Calculated properties

Within DFT (r2SCAN), Cs2Rh2CuZnAs2S2 (space group P-4m2, #115) is found to have a ΔH_f of -0.82 eV/atom.
Within PBEsol, with HSE06's band energies, r-boron nitride (carriers: holes) is found to have a magnitude of the thermoelectric power α for hole doping of 10¹⁸ cm⁻³ within that model of 650 μV K⁻¹ and a valence-band DOS mass m*_DOS based on HSE06 band energies of 6.10 mₑ.
Within DFT (r2SCAN), MgHg3As16 (space group P-1) (temperature: 600, carriers: electrons, doping: 19) is found to have an AMSET peak σS² along the most favourable axis divided by σS² along the least favourable axis at equal n-type doping and 600 K of 2.4, a peak dimensionless figure of merit for electron carriers at 600 K with an assumed phonon thermal conductivity κ_ph of 1.14, a conduction-band deformation potential of 1.4 eV, an ε_∞ used in AMSET of 15.2, a static relative permittivity supplied to AMSET of 21.3 and a polar phonon effective energy ħω_eff of 8 meV.
Within HSE06+D3, Sb2Se2S (space group Pnma, #62) is found to have a calculated energy band gap of 1.34 eV. Experiment gives Sb2Se2S (alloy, Pnma) a band gap of 1.25 eV (nanostructure, optical absorption).